At the HSE06+D3 level, W3Se3S2Te (Cm) (applied [100]–[010] shear of +2.25%) shows a calculated band gap of 1.35 eV.

At the rSCAN level, K2HfHF5 (Amm2) shows a calculated smallest direct gap of 5.675 eV.

According to MS-B86bl, BiO2 (bismuth tetroxide) (P4_2/mnm) (initial structure: rutile) has a calculated band gap of 0.00 eV. Experimentally, BiO2 (C2/c) has a band gap of 2.0 eV (powder).

At the LDA level, Tl2HCl (P4/mmm) shows a volume of 26.1 Å³/atom.

According to OFR2, W6NiGa (Pm-3) (+1.2% (110) biaxial strain) has a density of states within about 0.2 eV of the Fermi level of 0.579 states/eV per atom.

At the PBEsol level, BaGa2B2O7 (R32) shows a volume of 15.6 Å³/atom. As measured, BaGa2B2O7 (Cmcm) has a volume of 12.36 Å³/atom (diffraction).

According to PBEsol, BaYFe2O5 (P4/mmm) (remark: not the ground state) has a net moment of 0.77 μB/atom.

At the PBEsol+DMFT level, Sr3RuO6 (C2/m) (uniaxial strain ∥ [100]: -1%) shows a largest lasting moment of a d shell in the paramagnet of 1.417 μB, a largest instantaneous moment of a d shell of 2.092 μB and a mass enhancement of the quasiparticles of 2.286.

According to rev-vdW-DF2, SnO (stannous oxide) (Cmce) has a mean electron mass of 0.30 m_e.

At the r2SCAN level, KCO2H (Cmcm) shows a hole mass (harmonic mean over directions) of 2.618 m_e and a median energy of the optical transitions of 13.05 eV.

According to AM05, ZrMoCN (R3m) has a volume of 11.0 Å³/atom.

According to PBEsol, AgInTe2 (P3m1) has a density of 5.973 g/cm³, a mean distance to the nearest neighbour of 2.739 Å, a lattice constant a of 4.559 Å, a lattice constant c of 7.383 Å and a mean distance from the Te site to its 4 nearest neighbours of 2.797 Å. In experiments on AgInTe2 (chalcopyrite, I-42d), the density is 6.12 g/cm³ (X-ray).

At the HSE06 level, In4AlP4Sb (Imm2) shows a calculated smallest direct gap of 1.099 eV.

According to HSE06+D3, Al6Se5S (P3m1) has a volume of 24.7 Å³/atom.

At the r2SCAN level, Ga5AlN3As3 (P3m1) shows a volume of 16.5 Å³/atom.

According to PET-OMat-S (machine-learned potential), Hf5C4N (R-3m) has a lowest optical phonon at the zone centre (negative if imaginary) of 73.36 cm⁻¹.

At the mBEEF level, In4AlP4As (R3m) (-2% biaxial strain in the (11-20) plane) shows a calculated band gap of 1.10 eV.

At the PBEsol level, Sc3CoAg2 (Cmmm) (+1.2% (001) biaxial strain) shows a density of states within about 0.4 eV of the Fermi level of 0.787 states/eV per atom, an energy relative to the unstrained cell of 1.749 meV/atom and a mean in-plane stress, positive in tension of 1.481 GPa.

At the SevenNet-0 (machine-learned potential) level, MgSiAsP (C2) (C2 atomic arrangement) shows a volume of 22.6 Å³/atom.

At the OFR2 level, Li2CrCl4 (C2/m) shows a largest spin moment on one atom of 3.685 μB.

According to rVV10, PbWS2Se2 (C2/m) (remark: without LO-TO splitting) has a top optical phonon of 320 cm-1.

At the LDA level, CdBi2O6 (P-31m) (remark: doubtful: it includes the strain energy of another functional's geometry) shows an energy of formation of -1.13 eV/atom.

According to r2SCAN, CsBi4Te6 (caesium bismuth telluride) (C2/m) (+2% (100) biaxial strain) has a mean electron mass of 0.31 m_e.

According to HSE06, ZrTiSnS6 (P3m1) (remark: doubtful: it includes the strain energy of another functional's geometry) has an energy of formation of -1.16 eV/atom.